{"compound": "AlGa3Sb4", "space_group": "P-43m", "method": "DFT (r2SCAN)", "lattice constant a [Å]": 6.147, "density [g/cm³]": 5.170, "mean distance to the nearest neighbour [Å]": 2.661, "mean distance from Al to its 4 nearest neighbours [Å]": 2.669}
{"compound": "Ge3Si3N8", "space_group": "C2", "method": "DFT-PBE", "lattice constant a [Å]": 9.434, "lattice constant b [Å]": 6.688, "lattice constant c [Å]": 6.623}
{"compound": "monoclinic InGa2Se3", "space_group": "Cm", "method": "r²SCAN+D3(BJ)", "lattice constant a [Å]": 19.96, "lattice constant b [Å]": 3.835, "lattice constant c [Å]": 8.498, "density [g/cm³]": 5.199, "mean distance to the nearest neighbour [Å]": 2.498, "β of the conventional cell [°]": 105.3}
{"compound": "HfNi4As2", "system": "(001) film, about 8 Å thick (on the ordered crystal's own axes)", "method": "DFT-PBE", "lattice constant a [Å]": 7.065, "mean distance to the nearest neighbour [Å]": 2.393, "height between the outermost atoms [Å]": 6.076}
{"compound": "löllingite (iron diarsenide)", "system": "Ge-for-As substitution (GeAs), 1 out of 16", "method": "DFT-PBEsol", "lattice constant a [Å]": 5.284, "lattice constant b [Å]": 5.924, "lattice constant c [Å]": 2.842, "mean distance from the doped site to its 4 nearest neighbours [Å]": 2.426, "change in volume per atom [%]": 0.269}
{"compound": "orthorhombic InAl6P5As2", "space_group": "Imm2", "system": "Ge-for-P substitution (GeP) (site 2 of 5), with 10% germanium", "method": "DFT-PBEsol", "lattice constant a [Å]": 3.941, "lattice constant b [Å]": 3.944, "lattice constant c [Å]": 39.69, "mean distance from the doped site to its 4 nearest neighbours [Å]": 2.461, "change in volume per atom [%]": 1.123}
{"compound": "cubic ordered Ga0.25Al0.75N", "space_group": "P-43m", "system": "Se-for-N substitution (SeN), 1 out of 16", "method": "DFT-PBEsol", "lattice constant a [Å]": 4.481, "mean distance from the doped site to its 4 nearest neighbours [Å]": 2.345, "change in volume per atom [%]": 5.135}
{"compound": "monoclinic ordered Ge0.5Sn0.5O2", "space_group": "P2_1/c", "method": "DFT-PBE", "lattice constant a [Å]": 5.538, "lattice constant b [Å]": 4.692, "lattice constant c [Å]": 5.553, "density [g/cm³]": 6.362, "mean distance to the nearest neighbour [Å]": 1.935, "β of the conventional cell [°]": 112.5}
{"compound": "hieratite (potassium fluorosilicate)", "method": "DFT (r2SCAN)", "lattice constant a [Å]": 8.036, "measured": "a = 8.133 Å (hieratite)"}
{"compound": "B2 ruthenium aluminide", "space_group": "Pm-3m", "method": "DFT-PBE", "lattice constant a [Å]": 3.004, "measured": "a = 2.992 Å (diffraction)"}
{"compound": "TiWCS", "space_group": "P-6m2", "system": "O substituting for S (next to 6 W), 1 in 8", "method": "DFT-PBEsol", "lattice constant a [Å]": 3.153, "lattice constant c [Å]": 11.23, "mean distance from the doped site to its 6 nearest neighbours [Å]": 2.543, "change in volume per atom [%]": -1.832}
{"compound": "NbMoN2", "space_group": "Pmm2", "system": "C substituting for N (next to 2 Mo and 4 Nb), 12.5% C", "method": "DFT (r2SCAN)", "lattice constant a [Å]": 2.845, "lattice constant b [Å]": 2.920, "lattice constant c [Å]": 5.054, "mean distance from the doped site to its 6 nearest neighbours [Å]": 2.204, "change in volume per atom [%]": 0.435}
{"compound": "tetragonal chromium tantalate (CrTaO4)", "space_group": "I4_1md", "method": "DFT (r2SCAN)", "lattice constant a [Å]": 6.581, "lattice constant c [Å]": 6.020, "density [g/cm³]": 7.564, "mean distance to the nearest neighbour [Å]": 1.950, "shortest distance between two atoms [Å]": 1.922}
{"compound": "YSc4N5", "space_group": "C2/m", "method": "DFT-PBE", "lattice constant a [Å]": 10.78, "lattice constant b [Å]": 3.249, "lattice constant c [Å]": 7.972, "density [g/cm³]": 4.630, "mean distance to the nearest neighbour [Å]": 2.236, "β of the conventional cell [°]": 119.5}
{"compound": "cubic CsRbSnBr6", "space_group": "F-43m", "method": "DFT-PBE", "lattice constant a [Å]": 11.13, "density [g/cm³]": 3.938, "mean distance to the nearest neighbour [Å]": 2.939, "shortest distance between two atoms [Å]": 2.655}
{"compound": "orthorhombic LiInOTe", "space_group": "Pmm2", "system": "Ga-for-In substitution (GaIn), 1 out of 8", "method": "DFT (LDA)", "lattice constant a [Å]": 3.671, "lattice constant b [Å]": 4.034, "lattice constant c [Å]": 5.335, "mean distance from the doped site to its 2 nearest neighbours [Å]": 1.874, "change in volume per atom [%]": -1.363}